Calculated properties

VBiPb2O6 (Pmm2)
functional: DFT (PBEsol)
unit cell dimension a: 3.791 Å
unit cell dimension b: 7.615 Å
c lattice constant: 5.533 Å
volumetric mass density: 8.008 g/cm^3
⟨d_NN⟩: 2.017 Å

Cd2OFCl (Cmme), keeping the Pb2OFCl lattice
functional: DFT (PBE)
⟨d_NN⟩: 2.275 Å
⟨d_NN⟩ (Cd site, 4-fold coordination): 2.283 Å

baddeleyite-type HfO2
functional: DFT (LDA)
volume: 11.0 A^3/atom
measured: volume 11.53 Å³/atom (diffraction)

Fe4As (Pm-3m)
functional: DFT (LDA)
volume: 14.9 A^3/atom

HfAs (Fm-3m)
functional: DFT (PBE)
elastic stiffness coefficient c44: 30.65 GPa
Poisson's ratio from the Hill-averaged bulk and shear moduli: 0.297
polycrystalline longitudinal sound velocity: 4.416 km/s
transverse wave speed c_T in a polycrystalline solid: 2.373 km/s
Debye temperature from elastic wave velocities: 291.2 K

Ni2Pt3Co2Ru (P4mm)
functional: MACE-MPA-0 (machine-learned potential)
Hill-averaged shear modulus G_H: 102.3 GPa
Hill Young's modulus E_H: 266.9 GPa
elastic stiffness coefficient c11: 406.6 GPa
elastic stiffness coefficient c12: 121.3 GPa
elastic stiffness coefficient c13: 179.4 GPa
elastic stiffness coefficient c33: 288.6 GPa

tetragonal SrTiO3 (I4/mcm)
functional: AM05
computed energy band gap: 1.96 eV
measured: band gap 3.25 eV (perovskite, single crystal, 8 K, time-gated photoluminescence)

MnFe2Pd4Pt5 (Pmm2), +2% uniaxial strain along [010]
functional: DFT (PBEsol)
unit cell dimension a: 3.814 Å
unit cell dimension b: 3.928 Å
c lattice constant: 11.48 Å
volumetric mass density: 15.14 g/cm^3
⟨d_NN⟩: 2.690 Å
shortest Pd–neighbor distance in the first coordination shell: 2.679 Å

Lu2O2S (P-3m1)
functional: PBE+D3(BJ)
computed energy band gap: 3.14 eV
measured: band gap 4.48 eV (powder, diffuse reflectance)

In2SeS (P63mc)
functional: PBE+D3(BJ)
electron effective mass m*: 0.11 m₀

CrVO4-type PVO4
functional: PBE+U
largest atomic spin magnetic moment: 1.910 Bohr magnetons
measured: ordered moment 0.8 μB (for V, at 2 K, by neutron diffraction, on a powder)

Sn3Ag12Sb (Pmm2), [100] axis strained uniaxially by -3%
functional: DFT (PBEsol)
volume: 18.1 A^3/atom

Zn6S2Se3Te (P3m1)
functional: Stillinger-Weber (force field)
bulk modulus B_0: 84 GPa

zincblende ZnO
functional: MACE-MPA-0 (machine-learned potential)
polycrystalline longitudinal sound velocity: 5.826 km/s
transverse wave speed c_T in a polycrystalline solid: 2.759 km/s
Debye temperature from elastic wave velocities: 399.0 K
measured: ZnO (P63mc): Debye temperature 416 K; ZnO (hexagonal, point group 6mm, P63mc): longitudinal speed of sound 6400 m/s (single crystal, extensional mode); ZnO (zincite, P63mc): transverse speed of sound 2.95 km/s

GeC2O6 (C222)
functional: MACE-MPA-0 (machine-learned potential)
remark: without LO-TO splitting
top zone-centre optical mode: 1123 cm-1

SnGeSe2 (P4/mmm)
functional: PET-OMAD-S (machine-learned potential)
volume: 23.9 A^3/atom

Ni2Co2Zr3Sr3 (Cm), +0.5% equibiaxial strain in (100)
functional: DFT (PBEsol)
largest Sr–ligand distance in the first coordination shell: 3.257 Å
out-of-plane strain normal to (100): -0.313 %

cubic perovskite HfPbO3
functional: AM05
electron effective mass m*: 0.27 m₀

TmYAg2 (Fm-3m), -1.5% biaxial strain in the (111) plane
functional: MACE-MPA-0 (machine-learned potential)
volume: 23.4 A^3/atom

Ti3NbO8 (C2/m)
functional: DFT (r2SCAN)
largest atomic spin magnetic moment: 0.244 Bohr magnetons

GaS, 2D form
functional: PBE+D3(BJ)
ionization potential: 6.27 eV

vacancy-ordered double perovskite Cs2TeCl6 (Fm-3m), [110] axis strained uniaxially by -1.5%
functional: DFT (PBEsol)
volumetric mass density: 3.564 g/cm^3
⟨d_NN⟩: 2.788 Å
shortest Cs–neighbor distance in the first coordination shell: 3.637 Å
largest Cs–ligand distance in the first coordination shell: 3.699 Å
average lateral strain: 0.388 %
measured: unstrained Cs2TeCl6 (Fm-3m): density 3.5 g/cm³

Ti2AuCuSi4 (P-4m2), at 5 GPa
functional: DFT (PBEsol)
change in cell volume: -3.196 %

Ga2YN3 (P-3m1)
functional: PET-MAD-S 1.6 (machine-learned potential)
minimum optical phonon frequency ω_min at the Γ point (imaginary modes negative): -114.3 cm-1